{"compound": "L12 Al3Y", "method": "HSE12", "calculated E_gap [eV]": 0.00}
{"compound": "orthorhombic Cu2GePd3", "space_group": "Cmmm", "system": "uniaxial strain ∥ [010]: -1%", "method": "HSE", "calculated E_gap [eV]": 0.00}
{"compound": "LiNbO3", "space_group": "P-1", "method": "HSE", "calculated E_gap [eV]": 5.13, "observed": "LiNbO3 (trigonal, R3c): band gap 4.0 eV"}
{"compound": "hexagonal Cu2TaW", "space_group": "P-6m2", "system": "same cell size and shape as TiTaCu2", "method": "GGA-PBEsol", "calculated E_gap [eV]": 0.00}
{"compound": "CuAl2-type iron digermanide", "system": "(110) in-plane biaxial strain of +2.4%, no out-of-plane cell relaxation", "method": "r²SCAN", "calculated E_gap [eV]": 0.00, "observed": "unstrained FeGe2 (I4/mcm): band gap 0 eV (metallic, no gap)"}
{"compound": "tetragonal CoMn8", "space_group": "I4/mmm", "system": "same cell size and shape as CoNi8", "method": "vdW-DF2", "calculated E_gap [eV]": 0.00}
{"compound": "orthorhombic NO2SrV", "space_group": "Ima2", "system": "same cell size and shape as SrNbNO2", "method": "GGA-PBEsol", "calculated E_gap [eV]": 1.20}
{"compound": "trigonal Ga3PSb2", "space_group": "P3m1", "system": "external pressure of 2 GPa", "method": "mBEEF", "calculated E_gap [eV]": 0.00}
{"compound": "Cu3AsSe4", "space_group": "P-43m", "system": "at 1.5 GPa", "method": "HSEsol", "calculated E_gap [eV]": 0.00, "observed": "Cu3AsSe4 (I-42m) at ambient pressure: band gap 0.88 eV (298 K)"}
{"compound": "orthorhombic SSc2Se2", "space_group": "Immm", "system": "+3% biaxial strain parallel to (001)", "method": "r²SCAN0", "calculated E_gap [eV]": 2.47}
{"compound": "tetragonal Al2CTe", "space_group": "I-42d", "method": "HSE", "calculated E_gap [eV]": 1.41}
{"compound": "trigonal Ca3S5SeZn3", "space_group": "P3m1", "method": "GGA-PBEsol", "calculated E_gap [eV]": 1.68}
{"compound": "tetragonal Si2VZr2", "space_group": "P4/mbm", "method": "GGA-PBEsol", "calculated E_gap [eV]": 0.00}
{"compound": "tetragonal Cr2NiPdPt4", "space_group": "I4/mmm", "method": "HSE", "calculated E_gap [eV]": 0.00}
{"compound": "CaHgI2", "space_group": "R-3m", "method": "r²SCAN0", "calculated E_gap [eV]": 5.11}
{"compound": "tetragonal CaO2Se2W", "space_group": "I4_1", "method": "HSE", "calculated E_gap [eV]": 1.26}
{"compound": "rhombohedral AsKLiNa", "space_group": "R3m", "method": "HSE", "calculated E_gap [eV]": 0.56}
{"compound": "orthorhombic AuPdPtZr", "space_group": "Pmmm", "method": "HSE", "remark": "doubtful: it relaxed to a cell whose proportions differ from the given one's by over 8%", "calculated E_gap [eV]": 0.00}
{"compound": "tetragonal Pd5Rh", "space_group": "P4/mmm", "system": "(100) in-plane biaxial strain of -3%, no out-of-plane cell relaxation", "method": "HSE", "calculated E_gap [eV]": 0.00}
{"compound": "NiAs-type titanium monoarsenide", "system": "external pressure of 4 GPa", "method": "HSE", "calculated E_gap [eV]": 0.00}
{"compound": "Co3RuPd4Si4", "space_group": "I-42m", "method": "GGA-PBEsol", "calculated E_gap [eV]": 0.00}
{"compound": "monoclinic Ga2In2PSb3", "space_group": "Cm", "system": "external pressure of 1.5 GPa", "method": "r²SCAN", "calculated E_gap [eV]": 0.45}
{"compound": "orthorhombic AlGa3O10Zn4", "space_group": "Fmm2", "method": "r²SCAN", "calculated E_gap [eV]": 1.42}
{"compound": "trigonal Al3Ga2InN6", "space_group": "P3m1", "method": "GGA-PBEsol", "calculated E_gap [eV]": 1.30}